DFT results

YAuOS (Cmme) ((001) biaxial strain, ε = +1%) was studied in DFT-HSE06, where its mean atomic volume equals 17.8 Å³/atom. Within MACE-MPA-0 (machine-learned potential), Cd6SSeTe4 (No. 8) is found to have a mean atomic volume of 35.0 Å³/atom. Within DFT-PBEsol, CoPt (P-3m1) ((0001) biaxial strain, ε = -0.5%) is found to have a mean atomic volume of 13.0 Å³/atom. In experiments on unstrained CoPt (P4/mmm), the volume is 13.34 Å³/atom (diffraction). Lu2ZnNi2 (Immm) (-3% uniaxial strain along [100]) was studied in DFT-r2SCAN, where its mean atomic volume equals 17.0 Å³/atom. Within DFT-PBEsol, Al$_5$N$_4$P (I-4m2) is found to have a mean atomic volume of 12.0 Å³/atom. Within DFT-PBEsol, Pt2B (P4/mmm) is found to have a mean atomic volume of 12.8 Å³/atom. InNbF8 (Amm2) was studied in PET-MAD-S 1.6+D3(BJ) (machine-learned potential), where its mean atomic volume equals 12.3 Å³/atom. Within DFT-r2SCAN, W$_2$Nb (Cmcm) is found to have a mean atomic volume of 16.5 Å³/atom. CaBiAsO$_6$ (P312) was studied in DFT-PBEsol, where its mean atomic volume equals 13.2 Å³/atom. Within DFT-HSE06, PbMg$_7$S$_6$Se$_2$ (P3m1) is found to have a mean atomic volume of 24.9 Å³/atom. W$_3$Ir$_2$Ni (P4/mmm) was studied in DFT-r2SCAN, where its mean atomic volume equals 14.3 Å³/atom. La$_2$W$_2$C$_3$ (C2/m) was studied in GAM, where its mean atomic volume equals 17.4 Å³/atom. RhRu7 (Fm-3m) was studied in DFT-HSE06, where its mean atomic volume equals 13.3 Å³/atom. Within DFT-HSE06, Ca$_2$YPt$_2$PdGa$_3$ (Amm2) (at p = 3 GPa) is found to have a mean atomic volume of 19.3 Å³/atom. RbYIn$_2$Cl$_6$ (R3) was studied in DFT-HSE06, where its mean atomic volume equals 35.8 Å³/atom. Within r2SCAN+rVV10, HfZr4Se5Te5 (P3m1) (+1.5% uniaxial strain along [1-100]) is found to have a mean atomic volume of 28.6 Å³/atom. CaRuPtSi$_2$ (I-4m2) was studied in DFT (LDA), where its mean atomic volume equals 16.3 Å³/atom. Mn$_4$NiAl$_5$ (P4/mmm) ((100) biaxial strain, ε = -2%) was studied in DFT-r2SCAN, where its mean atomic volume equals 12.7 Å³/atom. Within PET-MAD-S 1.6 (machine-learned potential), PdNiInSn (P4mm) (-3.6% strain applied along the [001] axis) is found to have a mean atomic volume of 17.4 Å³/atom. Within MS2, Cd2In3MnS8 (R-3m) is found to have a mean atomic volume of 22.3 Å³/atom. WFe$_3$Ni$_4$ (I4/mmm) (at p = 8 GPa) was studied in EAM (force field), where its mean atomic volume equals 11.1 Å³/atom. LuScSi$_2$ (Amm2) was studied in DFT-r2SCAN, where its mean atomic volume equals 19.0 Å³/atom. Within MACE-MPA-0 (machine-learned potential), Sn$_3$PtS$_7$Te (R3m) (+2% strain applied along the [0001] axis) is found to have a mean atomic volume of 25.0 Å³/atom. ordered KZn1.5Cd2.5PAs2 (Fmm2, #42) was studied in DFT-r2SCAN, where its mean atomic volume equals 24.2 Å³/atom.